compound & symmetry & case & measured & theory & remark & result \\
\hline
titanium disilicide (TiSi2) & P2_1/m & - & TiSi2 (Fddd): bulk modulus 148.9 GPa (single crystal, Hill average of Nakamura's measured elastic constants) & r²SCAN & - & bulk modulus 135 GPa \\
HfV2Ag2 & Cmcm & - & - & MACE-MPA-0 (machine-learned potential) & - & Debye temperature from elastic constants 216.9 K \\
SrMgAuAg & R3m & - & - & HSE & - & density of states within about 0.4 eV of the Fermi energy 0.381 states/eV per atom \\
WAlO4 & C2/m & Zn_Al defect, sublattice concentration 1/8 & - & DFT-LDA & - & calculated largest E_g near the Fermi energy 0.617 eV; calculated energy gap between occupied and unoccupied states 0.000 eV \\
Ru2Rh3CoAl6 & I4/mmm & neutral Ru_Al defect (next to 4 Rh and 4 Ru), 24 atoms per supercell, pure elements as reference & - & r2SCAN+rVV10 & doubtful & defect formation enthalpy ΔH_f 2.96 eV \\
Pd2AuZn & Fm-3m & - & - & HSE & - & density of states within about 0.2 eV of the Fermi energy 0.168 states/eV per atom; avg. Fermi velocity v_F 10.53 10⁵ m/s \\
Rh2In2Sn & P-3m1 & (10-10) surface, 3.8 Å thick & - & HSE & - & calculated band gap 0.00 eV \\
Sc3HfPd4 & R-3m & Zr_Hf defect, sublattice concentration 1/4 & - & r²SCAN & - & unit-cell parameter a 4.669 Å; c-axis lattice parameter 22.99 Å; average distance from the impurity site to the 8 nearest atoms 2.840 Å; per-atom volume change ΔV/V_0 0.131 % \\
SrAgVTe3 & P2_1/m & (1 0 0) surface, 7.6 Å thick & - & r²SCAN & - & net magnetization 0.33 μB/atom \\
Au12AgZn3 & P4/mmm & neutral Au_i defect, 32 atoms per supercell, pure elements as reference & - & PET-MAD-S 1.6 (machine-learned potential) & - & defect formation enthalpy ΔH_f 2.24 eV \\
K2PdCdHgCl8 & Cm & - & - & r²SCAN & - & V/N 26.1 Å^3/atom \\
MoMnGaC & P-3m1 & (11-20) surface, 5.9 Å thick & - & GGA-PBEsol & - & work function Φ 4.15 eV \\
Ba9In4N & P-1 & Zn_In defect, sublattice concentration 1/8 & - & r²SCAN & - & density of states within about 0.4 eV of the Fermi energy 0.952 states/eV per atom \\
Zr4CoPt & I422 & (1 0 0) surface, 9.7 Å thick & - & r²SCAN & - & density of states within about 0.2 eV of the Fermi energy 1.101 states/eV per atom \\
CaYCu2Ge2 & P-3m1 & - & - & PET-OMAD-S (machine-learned potential) & - & ΔE_f -0.62 eV per atom \\
Rh3NiGa2 & P-3m1 & (11-20) surface, 8.4 Å thick & - & GGA-PBEsol & - & density of states within about 0.2 eV of the Fermi energy 0.979 states/eV per atom; spin polarization near E_F -15.66 %; largest on-site spin moment 0.449 Bohr magnetons \\
Cu2ZnSiS4 & Pmn21 & Sb substituting for Zn, 1 in 4 & undoped Cu2ZnSiS4 (wurtz-stannite, Pmn21): band gap 2.97 eV (300 K, indirect) & DFT-LDA & doubtful & calculated largest E_g near the Fermi energy 0.676 eV \\
BaMg3 & P6_3/mmc & - & - & HSE & - & calculated band gap 0.00 eV \\
ilmenite-type zinc metagermanate & R-3 & Mn_Zn defect, sublattice concentration 1/8 & - & r2SCAN+rVV10 & - & total spin moment m_s of the cell 5 Bohr magnetons; largest on-site spin moment 4.280 Bohr magnetons \\
Bi5SbSe3Te6 & - & neutral Se_Te defect (site 4 of 6) in a sheet, supercell of 30 atoms & - & GGA-PBEsol & doubtful & CBM depth below vacuum 4.80 eV \\
Ga5P4As & I-4m2 & (1 0 0) surface, 5.8 Å thick & - & MACE-MPA-0 (machine-learned potential) & - & surface energy 0.70 J/m^2 \\
BiCoO3 & Pnma & (100) surface, 10.9 Å film & - & HSE & - & valence band maximum below the vacuum level 5.80 eV \\
Cu2VSeS3 & Cm & - & - & vdW-DF & - & density of states within about 0.4 eV of the Fermi energy 0.578 states/eV per atom \\
ZrTi3Pd12 & P-3m1 & - & - & HSE & - & calculated band gap 0.00 eV \\
BaSi2 & C2/m & - & - & DFT-LDA & doubtful: the average over energy may be far from the value at the Fermi level itself, and can even change the other way & density of states within about 0.4 eV of the Fermi energy 0.423 states/eV per atom \\
Ti4Fe2As3 & - & (010) slab, ~11 Å slab cut parallel to {10-10} of the hexagonal parent structure, with Nb occupying the outermost Ti sites & - & GGA-PBEsol & - & work function Φ 4.10 eV \\
ZrGaSe & P4/nmm & (1 0 0) surface, 3.7 Å thick & - & HSE & - & calculated band gap 0.00 eV \\
Cs2PdS2 & Immm & (0 1 0) surface, 11.0 Å thick & - & HSE & - & calculated band gap 1.57 eV \\
La3Pt4Ge2 & C2/m & (0 1 0) surface, 6.5 Å thick & - & PET-OMat-S (machine-learned potential) & - & surface energy 1.07 J/m^2 \\
CaMgY2Au4 & R-3m & Zr substituting for Ca, 1 in 4 & - & HSE & - & density of states within about 0.4 eV of the Fermi energy 0.437 states/eV per atom \\
YInSe3 & P2_1/m & (0 1 0) surface, 6.2 Å thick & - & r²SCAN & - & valence band maximum below the vacuum level 5.26 eV \\
BaGa2Ge2 & I4/mmm & (1 0 0) surface, 8.9 Å thick & - & HSE & - & work function Φ 3.81 eV \\